Calculated properties

| Crystal | Space group | Case | Method | Remark | Result | expt. |
|---|---|---|---|---|---|---|
| chalcopyrite zinc germanium arsenide | - | - | GGA-PBE | - | bulk modulus 59 GPa | - |
| Sr₂ZrNbO₆ | P4/mmm | - | GGA-PBE | - | mean atomic volume 14 Å3/atom | - |
| ordered GeS₀.₂₅Se₀.₇₅ | Imma | - | GGA-PBEsol | - | volumetric mass density 5.590 g/cc; a-axis length 5.507 Å; lattice parameter b 5.508 Å; unit cell dimension c 21.92 Å; average nearest-neighbor distance at the 6-coordinate Ge site 2.750 Å | - |
| YSc₂BN₄ | I4/mmm | - | GGA-PBEsol | - | lowest zone-center optical phonon frequency (negative if imaginary) -509.1 cm⁻¹ | - |
| orthorhombic sodium chromate | - | - | DFT-LDA | doubtful; without LO-TO splitting | top zone-centre optical mode 1003 cm⁻¹ | - |
| rock-salt VC | Fm-3m | - | GGA-PBEsol | without LO-TO splitting | top zone-centre optical mode 567 cm⁻¹ | - |
| K₄PBr | R-3m | - | GGA-PBEsol | - | volumetric mass density 1.871 g/cc; average nearest-neighbour interatomic distance 3.200 Å; a-axis length 5.566 Å; unit cell dimension c 26.52 Å; average nearest-neighbor distance at the 8-coordinate Br site 3.552 Å | - |
| rock-salt InAs | Fm-3m | +0.8% uniaxial strain along [110] | GFN1-xTB (tight binding) | - | mean atomic volume 19 Å3/atom | unstrained InAs (F-43m): volume 27.79 Å³/atom (diffraction) |
| Sn₂ZrPbO₆ | Fm-3m | - | GGA-PBEsol | - | mean atomic volume 14 Å3/atom | - |
| ordered Ta₀.₅Nb₀.₅Si | R-3m | at 8 GPa | SevenNet-0 (machine-learned potential) | - | mean atomic volume 16 Å3/atom | - |
| NbMoCSi | R3m | -3.6% biaxial strain in the (11-20) plane, other dimensions held | r2SCAN meta-GGA | - | average nearest-neighbour interatomic distance 2.206 Å; distance from carbon to the closest atom in its first coordination shell 2.069 Å; longest C bond length in the first coordination shell 2.144 Å | - |
| TaW₂MoS₈ | P3m1 | - | optB88-vdW | - | electronic density of states near the Fermi level (within about 0.4 eV) 0.176 states/eV per atom | - |
| AlB2-type yttrium disilicide | - | - | GGA-PBEsol | - | volumetric mass density 4.319 g/cc; average nearest-neighbour interatomic distance 2.583 Å; a-axis length 4.068 Å; unit cell dimension c 3.892 Å; average nearest-neighbor distance at the 3-coordinate Si site 2.349 Å | density 4.265 g/cm³ (hexagonal, X-ray), a = 3.85, c = 4.14 Å (AlB2 type) |
| NaLi₃H₈N₄ | C2 | - | r2SCAN meta-GGA | without LO-TO splitting | top zone-centre optical mode 3492 cm⁻¹ | - |
| ordered Sc₀.₆₂₅In₀.₃₇₅N | Pmm2 | +1.6% uniaxial strain along [010] | GGA-PBE | - | mean atomic volume 12 Å3/atom | - |
| Pt₃PdGeSi₃ | Pm | - | PET-OMAD-S (machine-learned potential) | without LO-TO splitting | top zone-centre optical mode 386 cm⁻¹ | - |